Calculated properties

Sn4S3Se4Te in P3m1, -3% uniaxial strain along [0001]; r2SCAN+D3(BJ); density of electronic states g(E) within roughly 0.4 eV on either side of the Fermi level: 0.106 states/eV per atom; strain energy: 2.449 meV per atom; uniaxial stress (tension positive): -0.976 GPa
Ga2AlPAs2 in P3m1, -0.75% biaxial strain in the (11-20) plane; r²SCAN (remark: without LO-TO splitting); highest-frequency Γ mode without LO–TO splitting: 423 1/cm
CdMg3O4 in P4mm; MACE-MPA-0 (machine-learned potential) (remark: doubtful: it includes the strain energy of another functional's geometry); E_form: -1.94 eV/atom
rubidium hexaiodopalladate in Fm-3m; GGA-PBEsol; V/N: 37.4 Å3/atom; vs measured: volume = 38.87 Å³/atom (diffraction)
WTe2, sheet; r²SCAN; average two-dimensional elastic modulus E2D: 91.93 N/m
Cu2InGaO4 in P-6m2, +1.5% uniaxial strain along [0001]; GGA-PBE; lowest Γ-point phonon frequency excluding acoustic modes (imaginary reported as negative): 29.42 1/cm
SrPbSn2O6 in Pmm2; B3LYP; calculated bandgap energy: 2.88 eV
SnGe2 in P-3m1; GGA-PBEsol; V/N: 26.6 Å3/atom